Calculated properties

r2SCAN meta-GGA run on Pd2Pt3 (I4/mmm, No. 139), (102) facet finished: electron work function = 5.13 eV
r2SCANh run on KCu7In8S16 (I-4, No. 82) finished: ΔH_f = -0.69 eV atom⁻¹
r2SCAN meta-GGA run on Sc2PdIn (P4/mmm, No. 123) finished: ΔH_f = -0.73 eV atom⁻¹
r2SCAN meta-GGA run on V6MnGa (R-3m, No. 166), (0001) facet finished: electron work function = 4.42 eV
r2SCAN meta-GGA run on Na2Ti2Sb2O (I4/mmm, No. 139) finished: magnetization M = 0.00 μB/atom
mBJ run on RbGdCdSe3 (Cmcm, No. 63) finished: calculated difference between the lowest direct gap and the fundamental band gap in mBJ = 0.00 eV
r2SCAN meta-GGA run on CsAsTeO6 (Imma), (103) surface finished: surface energy = 0.95 J/m²
r2SCAN+rVV10 run on β-silver metavanadate (Cm, No. 8) finished: magnetization M = 0.00 μB/atom
r2SCAN meta-GGA run on Cu5Au4Al (P-1, No. 2), (101) facet finished: surface energy = 1.24 J/m²
r2SCAN meta-GGA run on La9Bi5O5 (P4/n, No. 85), (001) facet (remark: on (001), next to La) finished: activation barrier E_a for H2(ads) dissociation calculated with the r2SCAN functional = 0.62 eV, r²SCAN barrier height E_b for dissociative chemisorption of gaseous H2 = 0.536 eV, r2SCAN final-state (FS) energy of H2 split into neighbouring adsorbates = -0.63 eV, TS energy for H2 bond scission calculated with the r2SCAN meta-GGA = 0.54 eV
r2SCAN meta-GGA run on Mo3C2 (R-3c, No. 167), C_{i} defect finished: single-atom carbon binding energy in the host = -0.78 eV, change in cell volume induced by one extra carbon atom = 3.8 Å^3, M_tot(host cell + one C atom) − M_tot(host cell) = 0.00 Bohr magnetons
r2SCAN meta-GGA run on α-sodium trioxovanadate(V) finished: cell volume per atom = 13.8 A^3/atom [experimental value: NaVO3 (Cc): volume = 13.74 Å³/atom (diffraction)]
r2SCAN meta-GGA run on ScAlSi (Cmcm, No. 63) finished: equilibrium crystal shape (ECS) elongation = 1.1, ECS flatness = 1.04, proportion of the equilibrium particle surface occupied by the dominant facet type = 49 %, average surface energy of the equilibrium crystal shape = 1.26 J/m², energy of formation of a 5 nm nanocrystal = -0.434 eV atom⁻¹, Wadell sphericity of the Wulff polyhedron = 0.92
r2SCAN+rVV10 run on Ga2Se5 (P-1, No. 2) finished: cell volume per atom = 25.6 A^3/atom
HSE06 hybrid DFT run on Mg2NbN3 (C2/c, No. 15) finished: ΔH_f = -1.10 eV atom⁻¹
r2SCAN+rVV10 run on P2Te2O9 (Cc, No. 9) finished: ΔH_f = -1.81 eV atom⁻¹ [experimental value: formation enthalpy = -2264.4 kJ/mol (298 K)]
DD-RSH-CAM with spin-orbit coupling run on Ga2SiS (I-42d, No. 122) finished: calculated band gap = 2.11 eV
HSE06, as a correction to r2SCAN+U+rVV10 run on Mn2CrSbO6 (R3, No. 146), (11-20) facet (remark: from the mean of two faces 0.4 eV apart) finished: HSE06 ionization potential = 6.76 eV, depth of the HSE06 conduction band edge below the vacuum level at the most stable surface = 3.57 eV
a learned potential run on Cu3GaSe4 (I-42m, No. 121), pair: Cu Ga finished: lowest two-atom swap energy from a machine-learned potential (MLIP-relaxed cells, no DFT relaxation) = 0.09 eV, MLIP energy of the most stable alternative ordering relative to the crystal (smallest cells, or any cell if clearly below the crystal, relaxed with the MLIP but not DFT) = -3 meV per atom
r2SCAN meta-GGA run on Zn2InGaO5 (P63/mmc) finished: hydrogenic donor binding energy = 35.1 meV, donor Bohr radius = 19.8 Å, ε_static (point-charge screening) = 10.3
r2SCAN meta-GGA run on corundum-type Mg4Ta2O9 (P-3c1) finished: self-trapped hole level depth = 2.25 eV, self-trapping energy for holes = 0.861 eV
a search for surface states (r2SCAN+rVV10) run on CdZn2Se3 (Cc), face: (0 1 0), atoms: as cut finished: calculated energy range of the band gap covered by surface states = 0.16 eV, calculated extent of occupied surface states into the band gap = 0.00 eV, calculated intrusion of empty surface bands into the bulk gap = 0.16 eV
r2SCAN meta-GGA run on CsSnS3 (P-1) finished: cell volume per atom = 32.4 A^3/atom
r2SCAN meta-GGA run on Y4As3S (I4/mmm, No. 139) finished: magnetization M = 0.00 μB/atom
r2SCAN+rVV10 run on Pd3S4 (R-3m) finished: bulk elastic modulus = 66 GPa
r2SCAN+rVV10 run on Ba3PdSb2 (Pnma, No. 62), (201) facet (remark: may be polar) finished: surface energy = 0.67 J/m²
the study of a defect in HSE06 (with r2SCAN's lattice and size correction) run on Ti3Sn2O10 (Cmm2), S on Sn's site finished: HSE06 donor ionization energy = 1.77 eV, deepest defect transition level measured from the nearer of the VBM and CBM (HSE06) = 1.66 eV
an optimally tuned hybrid with spin-orbit coupling run on TlVO3 (thallium metavanadate) (Pbcm, No. 57) finished: calculated band gap = 5.29 eV
r2SCAN meta-GGA run on Sc5C (C2/m, No. 12) finished: largest atom-resolved magnetic moment = 0.58 Bohr magnetons, μ_0M = 0.00 T, spin polarization ratio at the Fermi energy (absolute value) = 0.00 %, energetic preference for ferromagnetism over the lowest-lying alternative ordering = -68 meV per magnetic atom
r2SCAN meta-GGA run on HfAu4 (Pnma) finished: magnetization M = 0.00 μB/atom
r2SCAN+rVV10 run on NiPt2Te2 (C2/c), (001) surface, no spin finished: electron work function = 4.75 eV
r2SCAN meta-GGA run on TiTaN (P4/nmm, No. 129), neutral V_{N} defect finished: ΔM_tot per vacancy = 0.00 Bohr magnetons